First-principles data

compound; symmetry; case; theory; remark; result; lab value
Ta3P5; #63; biaxially strained by -1.5% in the (010) plane; PET-MAD-S 1.6 (machine-learned potential); without LO-TO splitting; highest-frequency Γ mode without LO–TO splitting 451 1/cm; -
CdI2-type titanium(IV) telluride; -; -; rVV10; -; "average DOS within approximately ±0.2 eV of the Fermi level 0.521 states/eV per atom; mean Fermi velocity ⟨v_F⟩ 3.704 10⁵ m/s"; -
wurtzite indium monophosphide; -; biaxially strained by -1.5% in the (10-10) plane; Vashishta (force field); -; "energy relative to the unstrained structure 4.112 meV atom⁻¹; avg. in-plane stress (+ = tension) -1.626 GPa"; -
Zr2RuSi2; Immm; -; HSE06; -; enthalpy of formation -1.03 eV atom⁻¹; -
TaNbAu8; #65; -; r2SCAN; -; "average DOS within approximately ±0.4 eV of the Fermi level 0.449 states/eV per atom; maximum zone-centre phonon frequency ω_max of the modelled cell 205.5 1/cm; ΔH_mix relative to TaAu4 (I4/mmm) and NbAu4 (I4/mmm) -1.040 meV atom⁻¹"; -
HfAg2; #129; pressurized to 7.5 GPa; HSE06; -; minimum optical phonon frequency ω_min at the Γ point (imaginary modes negative) 71.47 1/cm; -
CsAlTe2; Ama2; -; r2SCAN; without LO-TO splitting; highest-frequency Γ mode without LO–TO splitting 366 1/cm; -
MgPbAsP; #24; -; r2SCAN; -; calculated min. direct gap 0.475 eV; -
Cd2HgZnS4; R3m; +2% uniaxial strain along [1-100]; HSE06; without LO-TO splitting; highest-frequency Γ mode without LO–TO splitting 321 1/cm; -
SrMnCoAs2; #22; -; SevenNet-0 (machine-learned potential); -; Debye temperature from elastic constants 243.8 K; -
LaCoGe3; I4mm; -; PBEsol; without LO-TO splitting; highest-frequency Γ mode without LO–TO splitting 285 1/cm; -
hexagonal dilithium peroxide; -; +2% biaxial strain parallel to (11-20), zero out-of-plane strain; r2SCAN; -; "average nearest-neighbor distance 1.794 Å; shortest O–neighbor distance in the first coordination shell 1.532 Å; distance from oxygen to the furthest atom in its first coordination sphere 1.532 Å"; -
PbCdSTe; #160; -; LDA; -; bulk modulus B 31 GPa; -
MoCo2; #63; -; PBEsol; -; volume per atom 11.6 Å^3/atom; -
ScRuCo2C; #123; biaxially strained by -1% in the (001) plane; PET-OMat-S (machine-learned potential); -; volume per atom 11.8 Å^3/atom; -
VMoSi2; #25; -; r2SCAN+rVV10; -; volume per atom 13.8 Å^3/atom; -
Mg2SnS3O; #8; -; HSE06; without LO-TO splitting; highest-frequency Γ mode without LO–TO splitting 573 1/cm; -
CuAl3As2S2; #115; -; MACE-MPA-0 (machine-learned potential); -; volume per atom 21.1 Å^3/atom; -
ZrV2N3; P4/nmm; -; r2SCAN; -; enthalpy of formation -1.31 eV atom⁻¹; -
Cs5ClI4; #71; lattice fixed to that of Rb5ClI4; r2SCAN; -; "average high-frequency dielectric constant 2.848; direction-averaged n(0) 1.688"; -
CuNb2S5O; P1; +4.5% uniaxial strain along [010], other dimensions held; r2SCAN-L; -; calculated E_g 0.00 eV; -
CuZn2Ga; #123; -; r2SCAN; doubtful; mean Fermi velocity ⟨v_F⟩ 9.686 10⁵ m/s; -
germanium(II) bromide; #164; -; r2SCAN+rVV10; -; volume per atom 29.1 Å^3/atom; GeBr2 (P21/c): volume 30.49 Å³/atom (diffraction)
TiNiCoAl; F-43m; at 8 GPa; r2SCAN; -; "average DOS within approximately ±0.2 eV of the Fermi level 0.849 states/eV per atom; mean Fermi velocity ⟨v_F⟩ 2.791 10⁵ m/s"; -
HfTi2AlB; #123; -; PBEsol; -; volume per atom 16.2 Å^3/atom; -
tetragonal iron hemiboride; #140; pressurized to 8 GPa; PBEsol; without LO-TO splitting; highest-frequency Γ mode without LO–TO splitting 611 1/cm; -
beta-gallium monoselenide; #194; pressurized to 2 GPa; evGW@r2SCAN; -; calculated E_g 1.98 eV; GaSe (P63/mmc) at ambient pressure: band gap 2.0 eV
zirconium dialuminide; #191; -; r2SCAN; -; minimum optical phonon frequency ω_min at the Γ point (imaginary modes negative) 153.5 1/cm; -
HfTa2Pt2S10; #12; +1.5% biaxial strain parallel to (100), zero out-of-plane strain; TM; -; calculated E_g 0.00 eV; -
MgCdSeS; Cc; -; TASK; -; harmonic average of the effective mass of holes over crystal directions 0.695 m0; -
CsCl-type MgTl; -; -; PBEsol; -; enthalpy of formation -0.09 eV atom⁻¹; formation enthalpy -12 kcal/mol (298 K)
K2Li4AsSb; #25; -; WC; -; harmonic average of the effective mass of holes over crystal directions 0.331 m0; -